Simulation summary

| Crystal | Symmetry | System | lab value | Method | Volume per atom [Å^3/atom] |
|---|---|---|---|---|---|
| orthorhombic PtSi | Pnma | - | volume = 14.79 Å³/atom (diffraction) | PBEsol | 15 |
| tetragonal AlScLa2O6 | #123 | at 2 GPa | - | MACE-MPA-0 (machine-learned potential) | 12 |
| monoclinic Ni2Co2GeSi3 | #6 | - | - | PET-OMat-S (machine-learned potential) | 12 |
| L12 TiZn3 | Pm-3m | +1% uniaxial strain along [110] | unstrained TiZn3 (Pm-3m): volume = 15.20 Å³/atom (diffraction) | SevenNet-l3i5 (machine-learned potential) | 15 |
| cubic Si4C3Ge | #215 | - | - | PBE | 13 |
| orthorhombic SnPbOBr2 | #71 | - | - | SevenNet-0 (machine-learned potential) | 27 |
| monoclinic NbLaBa2O6 | #12 | +2% biaxial strain in the (100) plane | unstrained NbLaBa2O6 (C2/m): volume = 15.61 Å³/atom (300 K, diffraction) | PET-MAD-S 1.6 (machine-learned potential) | 17 |
| trigonal Pb3Si3C4Ge2 | #156 | -3% uniaxial strain along [1-100] | - | rev-vdW-DF2 | 17 |